First-principles data

1. Zn₂SSe(112̄0) surface (R3m), film 7.8 angstroms in thickness: PBE+D3(BJ) electron affinity χ 3.6 eV
2. In₃P₂As(112̄0) surface (P3m1), film 8.3 angstroms in thickness: LDA electron affinity χ 4.2 eV
3. Hf₂TiS₆ (C2/m), two-dimensional (2D) nanosheet, 1 ML: LDA electron affinity χ 5.9 eV
4. NbSeBr(001) surface (F4̄3m), film 10.3 angstroms in thickness: PBEsol electron affinity χ 4.4 eV
5. SiO2, (010) film, about 9 Å thick: HSE06 electron affinity χ 4.5 eV
6. Ge₄SSe₃, neutral vacancy on the Se sublattice (site 2 of 3) in a sheet, periodic cell with 32 atoms: HSE06 electron affinity χ 3.4 eV
7. tetragonal SiS₂(110) surface, film 10.0 angstroms in thickness: PBE electron affinity χ 4.3 eV
8. SnPtS₄ (C2/m), two-dimensional (2D) nanosheet, 2L: r²SCAN+rVV10 electron affinity χ 5.1 eV
9. CdZnTe₂(112̄0) surface (P3m1), film 9.0 angstroms in thickness: PBE electron affinity χ 3.7 eV
10. GeSe, two-dimensional (2D) nanosheet: PBEsol electron affinity χ 3.5 eV
11. InSe (R3m), two-dimensional (2D) nanosheet, 1 ML: optB88-vdW electron affinity χ 4.7 eV; vs experiment: InSe (layered, R3m): electron affinity = 4.45 eV (few layers)
12. NaCl-type SrTe(110) surface, film 7.1 angstroms in thickness: HSE06+D3(BJ) electron affinity χ 2.6 eV; vs experiment: SrTe (Fm-3m): electron affinity = 2.4 eV (temperature dependence of conductivity and thermionic emission)
13. BeZn2SSe2 (P3m1), (11-20) surface, 3.8 Å film: r2SCAN electron affinity χ 2.8 eV
14. Ga₂SeS (P3̄m1), two-dimensional (2D) nanosheet, 3L: HSE06@PBE (remark: doubtful) electron affinity χ 3.8 eV
15. wurtzite MgS(101̄0) surface (P6₃mc), film 3.5 angstroms in thickness: WC electron affinity χ 2.6 eV
16. rhombohedral Bi₂Se₃ (R3̄m), two-dimensional (2D) nanosheet, 3L: r²SCAN+D3(BJ) electron affinity χ 5.1 eV
17. MgAl2S4 (R-3m), sheet, 1 layer: LDA electron affinity χ 3.6 eV
18. rock salt YN(001) surface (Fm3̄m), film 14.6 angstroms in thickness: LDA electron affinity χ 3.4 eV
19. rhombohedral SbI3 (R-3), sheet, 1 layer: r²SCAN+D3(BJ) electron affinity χ 3.9 eV
20. TiCoBi(110) surface (F4̄3m), film 8.4 angstroms in thickness: LAK electron affinity χ 3.9 eV
21. HgCdSTe(112̄0) surface (P3m1), film 8.7 angstroms in thickness: WC electron affinity χ 3.9 eV
22. SnF4 (I4/mmm), sheet, 1 layer: rev-vdW-DF2 electron affinity χ 6.9 eV
23. In3GaSb4 (Cm), (010) surface, 9.3 Å film: r2SCAN electron affinity χ 3.9 eV
24. InAlCTe (R3m), (11-20) surface, 3.6 Å film: PBEsol electron affinity χ 4.1 eV
25. SnSiO₄(100) surface (Pmn2₁), film 5.9 angstroms in thickness: PBE+D3(BJ) electron affinity χ 5.9 eV
26. Sc5InN6 (Cmmm), (010) surface, 6.8 Å film: PBE electron affinity χ 3.0 eV
27. H₄CdZnO₄ (P2/m), two-dimensional (2D) nanosheet, 1 ML: r²SCAN+D3(BJ) electron affinity χ 1.5 eV
28. monoclinic Ga₂S₃(010) surface (Cc), film 9.5 angstroms in thickness: LDA electron affinity χ 4.4 eV
29. 4H-SiC(101̄0) surface, 10.7 Å film with H-terminated surfaces: PBE electron affinity χ 2.4 eV
30. CaMg₂Bi₂(112̄0) surface (P3̄m1), film 9.6 angstroms in thickness: LDA electron affinity χ 3.8 eV
31. Pb₂SeTe(010) surface (Pmc2₁), film 7.5 angstroms in thickness: PBEsol electron affinity χ 2.9 eV
32. WMoO₆ (Pm), two-dimensional (2D) nanosheet, 2L: LDA (remark: doubtful) electron affinity χ 8.5 eV